DFT results

r2SCAN+rVV10 predicts that 1T-TaSe2 (P-3m1, #164) (remark: without LO-TO splitting) has a top zone-centre optical mode of 267 cm⁻¹.

optB88-vdW predicts that cubic YHg (Pm-3m, #221) has a mean Fermi velocity ⟨v_F⟩ of 3.147 10⁵ m/s.

DFT (PBEsol) predicts that CuPt-ordered Ga2PAs (remark: without LO-TO splitting) has a top zone-centre optical mode of 350 cm⁻¹.

MACE-MPA-0 (machine-learned potential) gives Hg4Sb (R-3m) (at 3 GPa) an atomic volume of 24.8 Å3/atom.

DFT-LDA predicts that monoclinic AsGaSc2N4 (Pm, #6) has a m_h* (harmonic average over directions) of 1.227 mₑ.

HSE06 hybrid DFT predicts that a 2D form of CrGaBr6 has an ionization energy of 7.70 eV.

DFT-LDA predicts that CdZnSe2 (P-4m2) has an atomic volume of 24.9 Å3/atom.

DFT (PBEsol) gives a 2D form of GeSc2Te4 (uniaxial strain ε_xx = +1.6%, x ∥ shortest lattice vector) an ionization energy of 5.32 eV.

rev-vdW-DF2 predicts that rhombohedral Ge2Bi2STe4 (R3m, #160) has an atomic volume of 30.1 Å3/atom.

r2SCAN meta-GGA predicts that monoclinic AgAlV3O8 (Cm, #8) has a maximum site-projected spin moment of 1.190 μ_B.

GFN1-xTB (tight binding) gives tetragonal Si2CGe (I-42d, #122) (biaxially strained by +2% in the (001) plane, cell otherwise fixed) a computed energy band gap of 0.83 eV.

MACE-MPA-0+D3(BJ) (machine-learned potential) gives trigonal YLuAl2O6 (P-3m1, #164) ((0001) plane strained biaxially by -0.8%) an elastic strain energy of 0.998 meV atom⁻¹ and an average in-plane stress (tensile positive) of -1.758 GPa.

WC+U predicts that monoclinic MgNiO2 (C2/m, #12) has a total magnetic moment per atom of 0.50 μB per atom.

Experiment gives CeO2 (fluorite, Fm-3m) at ambient pressure a band gap of 3.23 eV (diffuse reflectance). LAK gives fluorite CeO2 (Fm-3m) (at 16 GPa) a computed energy band gap of 2.40 eV.

r2SCAN meta-GGA predicts that orthorhombic In2AlNAs2 (Imm2, #44) (under +3.6% shear between [001] and [010]) has a N(E) within ~0.2 eV of E_F of 0.047 states/eV per atom, an elastic strain energy of 3.741 meV atom⁻¹ and a σ_shear of 1.564 GPa.

MACE-MPA-0 (machine-learned potential) predicts that tetragonal CaPbNb2O6 (P4/mmm, #123) has a Hill shear modulus of 50.70 GPa, a VRH Young's modulus of 138.4 GPa, a c11 of 306.6 GPa, a c12 of 115.3 GPa, a c13 of 101.9 GPa and a c33 of 293.4 GPa.

DFT (PBEsol) predicts that trigonal Na6S5O (P3, #143) has a lattice parameter along the a axis of 7.477 Å, a unit-cell parameter c of 5.312 Å, a calculated density of 2.029 g/cc and a mean nearest-neighbour (NN) spacing of 2.259 Å.

rev-vdW-DF2 predicts that MgGeO2 (P4mm) (at 3 GPa) has an electron effective mass of 0.59 mₑ.

MACE-MPA-0 (machine-learned potential) predicts that cubic BaSrMn2O6 (Fm-3m, #225) (remark: not the ground state; without LO-TO splitting) has a top zone-centre optical mode of 388 cm⁻¹.

PBE+U predicts that Mn2SWO7 (P21) has a ΔH_f of -2.01 eV per atom.

DFT (PBEsol) gives rhombohedral InAlO3 (R3c, #161) (remark: doubtful) a m_h* (harmonic average over directions) of 2.702 mₑ.

Measurements on Nb (Im-3m) find a plasma energy of 7.91 eV (from infrared Drude fit, optical) and a product of resistivity and mean free path of 3.7 10⁻¹⁶ Ω m² (the empirical constant of Goodman and Kuhn). DFT (PBEsol) gives bcc Nb a N(E) within ~0.2 eV of E_F of 1.492 states/eV per atom, a mean Fermi velocity ⟨v_F⟩ of 5.690 10⁵ m/s, a directionally averaged bare plasma frequency of 9.428 eV and an orientation-averaged ρλ product of 3.843 10⁻¹⁶ Ω m².

PET-MAD-S 1.6 (machine-learned potential) predicts that rhombohedral Nb2CSi (R-3m, #166) has a c44 of 100.7 GPa, a Poisson's ratio (Hill) of 0.315, a polycrystalline longitudinal sound velocity of 6.795 km s⁻¹, a polycrystalline shear wave velocity of 3.532 km s⁻¹ and a θ_D from elastic constants of 487.6 K.

PET-OMat-S (machine-learned potential) predicts that rhombohedral K4CuP2 (R-3m, #166) has a lowest optical phonon frequency at Γ (imaginary shown as negative) of 57.91 cm⁻¹.

DFT (PBE) predicts that rock-salt VH (Fm-3m) has an atomic volume of 7.7 Å3/atom.

PBE+D3(BJ) predicts that trigonal Se (P3221, #154) (under +2.25% shear between [1-100] and [0001]) has an electron effective mass of 0.09 mₑ.

MACE-MPA-0 (machine-learned potential) predicts that ZnCuO2 (P4/mmm) has a c44 of 65.17 GPa, a Poisson's ratio (Hill) of 0.400, a polycrystalline longitudinal sound velocity of 5.857 km s⁻¹, a polycrystalline shear wave velocity of 2.391 km s⁻¹ and a θ_D from elastic constants of 375.7 K.

DFT (PBEsol) gives monoclinic ScGaO3 (Cm, #8) a static dielectric constant κ of 17.9.

PET-OMat-S (machine-learned potential) gives rhombohedral Bi2FeAlO6 (R3, #146) (under +1.12% shear between [0001] and [11-20]) an elastic strain energy of 0.242 meV atom⁻¹ and a σ_shear of 0.558 GPa.

HSE06@PBE predicts that monoclinic PbMg3Se2Te2 (Cm, #8) has a computed minimum direct band gap of 2.720 eV.

DFT (PBE) gives rhombohedral TiVO3 (R-3, #148) (remark: not the ground state) a lattice parameter along the a axis of 5.038 Å, a unit-cell parameter c of 14.06 Å, a calculated density of 4.732 g/cc, a mean nearest-neighbour (NN) spacing of 1.988 Å, a minimum first-shell distance around Ti of 1.977 Å and a longest Ti bond length in the first coordination shell of 2.086 Å.

Measurements on BaO2 (tetragonal, I4/mmm) find a formation enthalpy of -630 kJ/mol, or -2.18 eV/atom (298 K). MACE-MPA-0 (machine-learned potential) predicts that cubic BaO2 (Fm-3m, #225) has a ΔH_f of -1.40 eV per atom.